DFT results

Calculations on zinc-blende beryllium telluride with PET-OMAD-S (machine-learned potential) yield a volume of 22.1 Å³ per atom.

Calculations on ZnBi2SnO6 (R3, rhombohedral) with DFT (r2SCAN) yield a calculated band gap of 3.53 eV.

With PET-OMat-S+D3(BJ) (machine-learned potential), we obtain for TiSnS4 (P3m1, trigonal) a formation energy of -0.94 eV per atom.

With SevenNet-0 (machine-learned potential), we obtain for LaBiAl2O6 (Imm2, orthorhombic) (-3% uniaxial strain along [100]) a lowest optical phonon at the zone centre (negative if imaginary) of 17.72 cm⁻¹.

Calculations on AgAu3C4N4S4 (Pm, monoclinic) with DFT-PBEsol yield a mean distance from Ag to its nearest neighbour of 2.084 Å and a mean distance from Au to its nearest neighbour of 2.006 Å.

Calculations on LaGe2 (R-3m) with rev-vdW-DF2 yield a density of states within about 0.2 eV of the Fermi level of 0.595 states/eV per atom and a mean Fermi velocity of 4.609 10⁵ m/s.

With DFT (r2SCAN), we obtain for RbK3Na2Sb2 (P3m1) a calculated band gap of 0.81 eV.

With DFT (r2SCAN), we obtain for K2NaH2F (Cm, monoclinic) (+2.4% biaxial strain in the (001) plane) a longest distance from K to its first shell of neighbours of 2.879 Å and a strain normal to the (001) plane of -1.076 %.

With HSEsol, we obtain for Cs2AuBr (Fm-3m, cubic) a mean electron effective mass of 0.37 electron masses.

Calculations on V6C3N (R3, rhombohedral) with DFT (r2SCAN) yield a resistivity from phonons at 300 K (in the basal plane) of 103.6 μΩ cm, a resistivity from phonons at 300 K (along c) of 49.65 μΩ cm, an electron-phonon coupling constant λ of 0.853 and an electrons' mean free path at 300 K of 1.782 nm.

With DFT (r2SCAN), we obtain for Mg4ZnS5 (I-4m2) a density of 2.443 g/cm³, a mean distance to the nearest neighbour of 2.417 Å, a lattice constant a of 3.953 Å, a lattice constant c of 28.09 Å and a mean distance from the S site to its 4 nearest neighbours of 2.425 Å.

With GFN1-xTB (tight binding), we obtain for AlGa5N6 (R3) a lowest optical phonon at the zone centre (negative if imaginary) of 99.24 cm⁻¹.

With SCAN, we obtain for RbHgF (P4/nmm, tetragonal) (on the lattice of CsHgF) a calculated smallest direct gap of 2.492 eV.

When NbNi3 (Pmmn) is measured, the volume is 12.44 Å³/atom (diffraction). Calculations on NbNi3 (Fmmm, orthorhombic) with DFT (LDA) yield a volume of 11.5 Å³ per atom.

Calculations on Ba2ZnCd3Al2Si2 (C2, monoclinic) with hybrid DFT (HSE06) yield a formation energy of -0.28 eV per atom.

With PET-OMat-S (machine-learned potential), we obtain for ScW2B6 (P6/mmm, hexagonal) a volume of 9.1 Å³ per atom.

With OFR2, we obtain for TiZr2V (F-43m) (remark: doubtful) a formation energy of 0.15 eV per atom.

With DFT (r2SCAN), we obtain for MnCoNiMg (F-43m, cubic) a formation energy of -0.05 eV per atom.

With BEEF-vdW, we obtain for BaZn (P4/mmm, tetragonal) a formation energy of -0.26 eV per atom.

Calculations on Al2PAs (R3m, rhombohedral) (+0.75% biaxial strain in the (0001) plane) with DFT (r2SCAN) yield a volume of 21.9 Å³ per atom.

Calculations on Ca2NbO3 (C2/m) with DFT-PBEsol yield a volume of 12.1 Å³ per atom.

With hybrid DFT (HSE06), we obtain for GaAsO4 (gallium orthoarsenate) (C2221, orthorhombic) a calculated band gap of 5.44 eV.

With r2SCAN+D3(BJ), we obtain for Sn3SSe5 (P3m1) a lattice constant a of 3.797 Å, a lattice constant c of 18.54 Å, a density of 5.615 g/cm³ and a mean distance to the nearest neighbour of 2.683 Å.

Calculations on Al5B2P2As5 (R3m, rhombohedral) with DFT (LDA) yield a calculated band gap of 0.40 eV.

Calculations on Sr2CaSnTe4 (P2/m, monoclinic) with hybrid DFT (HSE06) yield a calculated smallest direct gap of 2.337 eV.

Calculations on Ca2MgCrO6 (I4/m, tetragonal) with M06-SX yield a calculated smallest direct gap of 2.008 eV.

With hybrid DFT (HSE06), we obtain for C54 NbSi2 (Fddd) a density of states within about 0.2 eV of the Fermi level of 0.202 states/eV per atom.

Calculations on Be2CdZn3Se6 (P3m1) with DFT (r2SCAN) yield a calculated band gap of 1.91 eV.

Calculations on Li2CuNi5 (I4/mmm, tetragonal) with PET-OMat-S (machine-learned potential) yield a formation energy of 0.02 eV per atom.

With DFT-PBEsol, we obtain for Ti2Ru3RhAl2 (I-4m2, tetragonal) a lowest optical phonon at the zone centre (negative if imaginary) of 156.8 cm⁻¹, a resistivity from phonons at 300 K (in the basal plane) of 20.06 μΩ cm, a resistivity from phonons at 300 K (along c) of 13.48 μΩ cm, an electron-phonon coupling constant λ of 0.234 and an electrons' mean free path at 300 K of 9.079 nm.

Calculations on Mg3Cu3In (R-3m) with MS0 (remark: doubtful) yield a density of states within about 0.2 eV of the Fermi level of 0.320 states/eV per atom.

Calculations on LaIr3Pt2 (P6/mmm, hexagonal) with hybrid DFT (HSE06) yield a density of states within about 0.2 eV of the Fermi level of 0.539 states/eV per atom, a shear modulus (Hill average) of 103.9 GPa, a Young's modulus (Hill average) of 270.9 GPa, an elastic constant C11 of 341.1 GPa, an elastic constant C12 of 177.5 GPa and an elastic constant C13 of 148.6 GPa.